First-principles data

| formula | symmetry | case | functional | result | observed |
|---|---|---|---|---|---|
| monoclinic MgGeO3 | P21/m, No. 11 | (001)-plane biaxial strain: +2.4% | HISS | calculated bandgap energy 6.1 eV | unstrained MgGeO3 (Pbca): optical gap 5.68 eV (polycrystal, 295 K, diffuse reflectance) |
| LaCoP | I41md | +1.6% biaxial strain in the (001) plane | r²SCAN+SOC | density of electronic states g(E) within roughly 0.2 eV on either side of the Fermi level 1.051 states/eV per atom; E(ε) − E(0) 5.464 meV/atom; ⟨σ_∥⟩ (tension positive) 2.718 GPa | - |
| triclinic ordered CaAl2Se1.5S2.5 | P1, No. 1 | - | DFT (PBEsol) | static dielectric constant ε_0 11 | - |
| tetragonal InSi5 | P4/mmm, No. 123 | keeping the InAl5 lattice | DFT (PBEsol) | product of resistivity and electron mean free path along the c direction 10.40 10⁻¹⁶ Ω m² | - |